Calculated properties

OFR2 gives a neutral As-site vacancy (V_As) (next to 2 Hf, 3 La and 1 Zn) in LaZnHfAs3 (space group P21/m) (supercell of 24 atoms) an electronic DOS in a window of about ±0.4 eV centered on the Fermi energy of 0.190 states/eV per atom.
SevenNet-0 (machine-learned potential) predicts that LiCdBO3 (space group P-1) has an average volume per atom of 11.6 Å³/atom. When LiCdBO3 (P-1) is measured, the volume is 10.99 Å³/atom (diffraction).
r2SCAN+SOC gives a Ge dopant on a Ga site (Ge_Ga) (next to 3 Pd, 2 Pt and 6 Ti) in Ti2PtPdGa2 (space group P-6m2) (1-in-12 replacement) (remark: doubtful: it includes the strain energy of another functional's geometry) a substitution energy of 0.13 eV.
GGA-PBEsol gives a Pd dopant on a Co site (Pd_Co) (site 3 of 3) in Co4Ni3Ag (space group P-4m2) (1-in-16 replacement) an electronic DOS in a window of about ±0.4 eV centered on the Fermi energy of 1.115 states/eV per atom, a spin polarization near the Fermi level of -63.33 %, a total spin moment m_s of the cell of 32.28 Bohr magnetons and a largest on-site spin moment of 1.752 Bohr magnetons.
MACE-MPA-0 (machine-learned potential) predicts that AuAlSeS (space group Cm) has a transverse acoustic velocity v_T in polycrystalline form of 1.883 km/s and a Θ_D (elastic) of 226.5 K.
PET-OMat-S (machine-learned potential) gives a Ta dopant on a Zr site (Ta_Zr) in ZrHg (space group P4/mmm) (1-in-16 replacement) a substitution energy of 1.22 eV.
HSE06 hybrid DFT predicts that YTaO4 (space group I41/amd) has a formation energy per atom of -3.31 eV per atom. In the lab, YTaO4 (M' monoclinic, P2/c) shows a formation enthalpy of -2067 kJ/mol (powder, 298 K, oxide melt solution calorimetry with literature oxide enthalpies).
r2SCAN meta-GGA predicts that the (100) facet of TiMoAl2 (space group Imm2) (12.2 Å thick) has an electronic DOS in a window of about ±0.2 eV centered on the Fermi energy of 0.700 states/eV per atom.